Simulation summary

HSE06 hybrid DFT run on ordered In0.4Ga0.6N in Cm, no. 8 finished: calculated E_g (direct) = 1.665 eV; vs experimental value: In0.4Ga0.6N (alloy, P63mc): band gap 2.05 eV (film, optical transmission)
r2SCAN meta-GGA run on IrSiP in Pmn21, no. 31, -0.75% isotropic strain within the (010) plane finished: mean atomic volume = 15.1 Å^3/atom
DFT-LDA run on iron palladium in Pmma, no. 51 finished: density of electronic states g(E) within roughly 0.2 eV on either side of the Fermi level = 0.831 states/eV per atom, mean Fermi speed = 3.186 10⁵ m/s, spin polarization near the Fermi level = -66.59 %, max. atomic spin moment m_s = 2.702 μB, magnetocrystalline anisotropy energy (MAE, easy axis positive) = 0.028 meV/atom, MCA energy density (+ easy axis, − easy plane) = 0.351 MJ/m³; vs experimental value: FePd (CuAu (L1_0) type, ordered, P4/mmm): ordered moment 2.9 μB (for Fe, extrapolated to 0 K, neutron diffraction and magnetization); FePd (P4/mmm): magnetic anisotropy constant 1.8 MJ/m³
HSE06 hybrid DFT run on Rb3K2CuAsP in R3m finished: length of lattice vector a = 5.815 Å, length of lattice vector c = 26.55 Å, mass per unit volume = 3.230 g/cm3, average nearest-neighbor distance = 3.016 Å